Simulation summary

titanium niobium antimonide (Ti2NbSb) (space group Ama2, orthorhombic) | SevenNet-0 (machine-learned potential) | minimum optical phonon frequency ω_min at the Γ point (imaginary modes negative) 93.75 1/cm
Li2MgSnSe3S (space group P1, triclinic) | DFT (r2SCAN) | minimum optical phonon frequency ω_min at the Γ point (imaginary modes negative) 75.52 1/cm | average ε∞ 4.700 | static refractive index n(0) averaged over directions 2.168
intermetallic MgZr4Zn (space group P4/mmm, tetragonal) | DFT (PBEsol) | minimum optical phonon frequency ω_min at the Γ point (imaginary modes negative) 73.20 1/cm | ρph(300 K) in the ab plane 75.73 μΩ cm | c-axis ρe-ph at 300 K 122.8 μΩ cm | λep 0.799 | electronic mean free path at T = 300 K 1.925 nm
intermetallic Zr2InAl (space group P4/mmm, tetragonal), -1% equibiaxial strain in (100) | PET-MAD-S 1.6 (machine-learned potential) | minimum optical phonon frequency ω_min at the Γ point (imaginary modes negative) 103.9 1/cm
BSi2As (space group I-42d, tetragonal), +0.75% equibiaxial strain in (001) | hybrid DFT (HSE06) | minimum optical phonon frequency ω_min at the Γ point (imaginary modes negative) 157.7 1/cm
Co2SbAsS2 (space group P21, monoclinic), +1% strain applied along the [001] axis | PET-OMat-S+D3(BJ) (machine-learned potential) | minimum optical phonon frequency ω_min at the Γ point (imaginary modes negative) 119.2 1/cm
intermetallic Ag4Al3 (space group Immm, orthorhombic) | PET-MAD-S 1.6 (machine-learned potential) | minimum optical phonon frequency ω_min at the Γ point (imaginary modes negative) 47.13 1/cm
BAlAs2 (space group Pmm2) | DFT (PBEsol) | minimum optical phonon frequency ω_min at the Γ point (imaginary modes negative) 64.21 1/cm
lanthanum strontium tin oxide (La2SrSnO6) (space group R-3, rhombohedral) | PET-OMAD-S (machine-learned potential) | minimum optical phonon frequency ω_min at the Γ point (imaginary modes negative) 106.4 1/cm
strontium ruthenium hydride (Sr2RuH6) (space group Fm-3m, cubic), +1% equibiaxial strain in (001) | DFT (PBEsol) | minimum optical phonon frequency ω_min at the Γ point (imaginary modes negative) 130.5 1/cm | average ε∞ 4.440 | static refractive index n(0) averaged over directions 2.107 | signed birefringence (nε − nω) -0.003
AgGa3P2Se2 (space group P-4m2, tetragonal) | DFT (PBEsol) | minimum optical phonon frequency ω_min at the Γ point (imaginary modes negative) 30.27 1/cm
LiN3 (space group R-3m) | PET-MAD-S 1.6 (machine-learned potential) | minimum optical phonon frequency ω_min at the Γ point (imaginary modes negative) 108.2 1/cm
Sr2Lu2Cu2Se3S3 (space group Cm, monoclinic), -1.5% strain applied along the [010] axis | DFT (r2SCAN) | minimum optical phonon frequency ω_min at the Γ point (imaginary modes negative) 52.46 1/cm | average ε∞ 6.413 | static refractive index n(0) averaged over directions 2.532
intermetallic MnAu2Ga (space group Fm-3m, cubic), +1.2% strain applied along the [110] axis | DFT (r2SCAN) | minimum optical phonon frequency ω_min at the Γ point (imaginary modes negative) 71.74 1/cm
intermetallic BaPdZn2 (space group R-3m, rhombohedral) | hybrid DFT (HSE06) | minimum optical phonon frequency ω_min at the Γ point (imaginary modes negative) 46.78 1/cm
Rb3NbSeTe3 (space group R3m, rhombohedral) | DFT (PBEsol) | minimum optical phonon frequency ω_min at the Γ point (imaginary modes negative) 36.38 1/cm
intermetallic HfNbRh6 (space group P4/mmm, tetragonal) | PET-OMat-S (machine-learned potential) | minimum optical phonon frequency ω_min at the Γ point (imaginary modes negative) 114.5 1/cm
intermetallic VRuCuZn (space group F-43m, cubic) | DFT (PBEsol) | minimum optical phonon frequency ω_min at the Γ point (imaginary modes negative) 164.3 1/cm
lead tin telluride (Pb5SnTe6) (space group C2/m, monoclinic), +2.25% equibiaxial strain in (100) | rev-vdW-DF2 | minimum optical phonon frequency ω_min at the Γ point (imaginary modes negative) -38.61 1/cm
Ti2Si (space group I4/mcm) | DFT (r2SCAN) | minimum optical phonon frequency ω_min at the Γ point (imaginary modes negative) 166.7 1/cm
Pb2MgSSe2 (space group Imm2, orthorhombic) | DFT (PBEsol) | minimum optical phonon frequency ω_min at the Γ point (imaginary modes negative) 39.96 1/cm
β-Si3N4 (space group P63/m), -2.25% uniaxial strain along [11-20] | DFT (r2SCAN) | minimum optical phonon frequency ω_min at the Γ point (imaginary modes negative) 176.1 1/cm | average ε∞ 4.000 | static refractive index n(0) averaged over directions 2.000 [experimental value: Si3N4 (β, P63/m): refractive index 2.05 (at 589 nm, least principal value, depends strongly on additives or impurities); unstrained Si3N4 (P63/m): electronic permittivity 4]
Bi4SeTe5 (space group R-3m, rhombohedral), -0.8% strain applied along the [1-100] axis | rVV10 | minimum optical phonon frequency ω_min at the Γ point (imaginary modes negative) 17.47 1/cm
calcium scandium tantalum oxide (Ca2ScTaO6) (space group P4/mmm, tetragonal) | MACE-MPA-0 (machine-learned potential) | minimum optical phonon frequency ω_min at the Γ point (imaginary modes negative) -221.3 1/cm